DFT results

Formula  Symmetry  System  Theory  Remark  Result  lab value
GaTaO4  C2/m  -  optB88-vdW  -  calculated band-gap energy 4.2 eV  GaTaO4 (P2/c): band gap 4.61 eV (powder, diffuse reflectance)
rhombohedral ZrBaN$_{2}$  R-3m  (10-10) in-plane biaxial strain of +1.6%  MACE-MPA-0 (machine-learned potential)  -  mean atomic volume 17 A^3/atom  -
hexagonal TaB$_{2}$  -  -  PBEsol  without LO-TO splitting  maximum zone-center phonon frequency (no LO-TO splitting) 825 1/cm  -
tetragonal In$_{2}$AuNi$_{5}$  I4/mmm  -  r2SCAN  -  mean atomic volume 14 A^3/atom  -
tetragonal Ga$_{6}$PtCa  P4/mmm  (001) in-plane biaxial strain of -1%  PBEsol  -  N(E) within ~0.2 eV of E$_{F}$ 0.302 states/eV per atom; strain energy 0.845 meV/atom; ⟨σ$_{∥}$⟩ (tension positive) -0.466 GPa  -
tetragonal CuCo$_{2}$CrN  P4/mmm  cell parameters taken from CrCo$_{2}$PdN  PBEsol  -  magnetic moment 0.8 μ_B/atom  -
tetragonal RbF$_{5}$  I4$_{1}$/amd  cell parameters taken from KF$_{5}$  HLE17  -  CBM effective mass 0.47 m_0  -
rhombohedral Gd$_{3}$MgO  R-3m  -  r2SCAN  -  bulk modulus B$_{0}$ 68 GPa  -
tetragonal PbCr$_{7}$  I4/mmm  -  AM05  doubtful  calculated band-gap energy 0.0 eV  -
tetragonal In$_{2}$BAl$_{2}$P$_{5}$  I-4m2  -  PBEsol  -  mean atomic volume 20 A^3/atom  -
modified spinel Mg$_{2}$SiO$_{4}$  -  (001) in-plane biaxial strain of +3.6%  PBEsol  -  CBM effective mass 0.37 m_0  -
cubic TaB  Fm-3m  -  PET-OMAD-S (machine-learned potential)  -  mean atomic volume 12 A^3/atom  TaB (Cmcm): volume 11.21 Å³/atom (diffraction)